Simulation summary

DFT (r2SCAN) gives monoclinic Mn3Ni3N2 (C2, No. 5) an incompressibility of 121 GPa.
r2SCAN+U predicts that orthorhombic Li5Fe3O8 (C222, No. 21) has an incompressibility of 129 GPa.
DFT (PBEsol) gives triclinic Gd4MgMnCr2O12 (P-1, No. 2) an incompressibility of 187 GPa.
r2SCAN+U gives rhombohedral V2(SO4)3 (R-3, No. 148) an incompressibility of 54 GPa.
DFT (r2SCAN) predicts that LiLa2YHfTiO9 (P-1) has an incompressibility of 133 GPa.
DFT (r2SCAN) predicts that rhombohedral Mg3SeO6 (R-3, No. 148) has an incompressibility of 147 GPa.
DFT (r2SCAN) gives cubic InGe5N7 (F-43m, No. 216) an incompressibility of 173 GPa.
DFT (PBEsol) gives Fe2Pd3CuAl6 (P-3m1) an incompressibility of 157 GPa.
DFT (r2SCAN) gives monoclinic FeCo3BeB (C2, No. 5) an incompressibility of 224 GPa.
DFT (PBEsol) gives rhombohedral HfNbFe3Al (R3m, No. 160) an incompressibility of 192 GPa.
DFT (r2SCAN) predicts that orthorhombic WFeSi (Ama2, No. 40) has an incompressibility of 276 GPa.
In the lab, Cr2GeC (P63/mmc) shows a bulk modulus of 182 GPa (compression to 50 GPa). DFT (PBEsol) predicts that Cr2GeC MAX phase has an incompressibility of 208 GPa.
r2SCAN+U+rVV10 predicts that rhombohedral CoMoF6 (R-3, No. 148) has an incompressibility of 36 GPa.
DFT (r2SCAN) gives rhombohedral K6Sr2Ti3Ru4TeO24 (R-3m, No. 166) an incompressibility of 176 GPa.
r2SCAN+U gives cubic GaV3O6 (Ia-3, No. 206) an incompressibility of 214 GPa.
DFT (r2SCAN) predicts that monoclinic SrNi3B3 (C2/m, No. 12) has an incompressibility of 115 GPa.